Computed values

Compound & Space group & Case & Theory & Result & experiment \\
\hline
L12 ScAl3 & Pm-3m & at 5 GPa & PBEsol & a 4.006 Å; D_calc 3.251 g/cm3; mean nearest-neighbour distance 2.833 Å; shortest Al–neighbor distance in the first coordination shell 2.833 Å; longest Al bond length in the first coordination shell 2.833 Å; volumetric strain -4.805 % & ScAl3 (Cu3Au type, Pm-3m) at ambient pressure: a = 4.1 Å; ScAl3 (Pm-3m) at ambient pressure: density = 3.032 g/cm³ (X-ray density) \\
O2Os & #136 & -1.5% biaxial strain in the (110) plane & PBEsol & a 4.439 Å; c-axis lattice parameter 3.133 Å; D_calc 11.96 g/cm3; mean nearest-neighbour distance 1.932 Å; shortest Os–neighbor distance in the first coordination shell 1.915 Å; longest Os bond length in the first coordination shell 1.988 Å & unstrained O2Os (P42/mnm): a = 4.5, c = 3.184 Å, density = 11.37 g/cm³ (294.55 K, brown form) \\
CLi2N2 & #139 & -1% uniaxial strain along [001] & PBEsol & a 3.675 Å; c-axis lattice parameter 8.607 Å; D_calc 1.540 g/cm3; mean nearest-neighbour distance 1.562 Å; shortest Li–neighbor distance in the first coordination shell 2.054 Å; longest Li bond length in the first coordination shell 2.054 Å & unstrained CLi2N2 (tetragonal, I4/mmm): a = 3.69, c = 8.67 Å, density = 1.51 g/cm³ \\
B2NP & #156 & +0.75% biaxial strain in the (0001) plane & PBEsol & a 2.898 Å; c-axis lattice parameter 4.846 Å; D_calc 3.138 g/cm3; mean nearest-neighbour distance 1.695 Å; shortest P–neighbor distance in the first coordination shell 1.852 Å; longest P bond length in the first coordination shell 1.972 Å & - \\
hexagonal diamond Si & #194 & at 4 GPa & PBEsol & a 3.773 Å; c-axis lattice parameter 6.244 Å; D_calc 2.423 g/cm3; mean nearest-neighbour distance 2.317 Å; shortest Si–neighbor distance in the first coordination shell 2.317 Å; longest Si bond length in the first coordination shell 2.333 Å & Si (Si(IV), hexagonal hP4, P63/mmc) at ambient pressure: a = 3.8, c = 6.28 Å (293 K, metastable phase); Si (diamond cubic, Fd-3m) at ambient pressure: density = 2.34 g/cm³ (293 K) \\
AsNb & #109 & at 2.5 GPa & PBEsol & a 3.427 Å; c-axis lattice parameter 11.53 Å; D_calc 8.237 g/cm3; mean nearest-neighbour distance 2.592 Å; shortest As–neighbor distance in the first coordination shell 2.592 Å; longest As bond length in the first coordination shell 2.598 Å & AsNb (I41md) at ambient pressure: a = 3.453, c = 11.672 Å; AsNb (tetragonal, I41md) at ambient pressure: density = 7.93 g/cm³ \\
HfZr3N4 & P-6m2 & - & PBEsol & a 3.154 Å; c-axis lattice parameter 10.86 Å; D_calc 9.020 g/cm3; mean nearest-neighbour distance 2.267 Å & - \\
InGaN2 & P-4m2 & +2.4% uniaxial strain along [001] & PBEsol & a 3.305 Å; c-axis lattice parameter 4.891 Å; D_calc 6.607 g/cm3; mean nearest-neighbour distance 2.017 Å; shortest Ga–neighbor distance in the first coordination shell 1.976 Å; longest Ga bond length in the first coordination shell 1.976 Å & - \\
hcp Zn & - & -1.2% biaxial strain in the (0001) plane & PBEsol & a 2.602 Å; c-axis lattice parameter 4.699 Å; D_calc 7.880 g/cm3; mean nearest-neighbour distance 2.602 Å; shortest Zn–neighbor distance in the first coordination shell 2.602 Å; longest Zn bond length in the first coordination shell 2.789 Å & unstrained Zn (hcp, P63/mmc): a = 2.665, c = 4.947 Å (298 K), density = 7134 kg/m³, or 7.134 g/cm³ (298 K) \\
CMoTi & #156 & - & PBEsol & a 2.986 Å; c-axis lattice parameter 4.776 Å; D_calc 7.015 g/cm3; mean nearest-neighbour distance 2.100 Å & - \\
Al2PAs & R-3m & - & PBEsol & a 3.606 Å; c-axis lattice parameter 18.14 Å; D_calc 3.898 g/cm3; mean nearest-neighbour distance 2.548 Å & - \\
C2NbSi & #156 & - & PBEsol & a 3.194 Å; c-axis lattice parameter 5.503 Å; D_calc 4.951 g/cm3; mean nearest-neighbour distance 1.951 Å & - \\
NiP4Si3 & #121 & -1% biaxial strain in the (001) plane & r²SCAN & a 5.112 Å; c-axis lattice parameter 10.45 Å; D_calc 3.246 g/cm3; mean nearest-neighbour distance 2.187 Å; shortest Ni–neighbor distance in the first coordination shell 2.143 Å; longest Ni bond length in the first coordination shell 2.143 Å & unstrained NiP4Si3 (tetragonal famatinite type, I-42m): a = 5.155, c = 10.345 Å (300 K, powder XRD) \\
AuGeLa & #186 & - & PBEsol & a 4.478 Å; c-axis lattice parameter 7.935 Å; D_calc 9.845 g/cm3; mean nearest-neighbour distance 2.780 Å & a = 4.462, c = 8.161 Å (diffraction) \\
CN2Nb2W & #187 & - & PBEsol & a 2.929 Å; c-axis lattice parameter 8.579 Å; D_calc 10.68 g/cm3; mean nearest-neighbour distance 2.181 Å & - \\
ScAlN2 & P3m1 & +1.2% biaxial strain in the (0001) plane & PBEsol & a 3.367 Å; c-axis lattice parameter 5.015 Å; D_calc 3.371 g/cm3; mean nearest-neighbour distance 1.945 Å; shortest Al–neighbor distance in the first coordination shell 1.884 Å; longest Al bond length in the first coordination shell 1.992 Å & - \\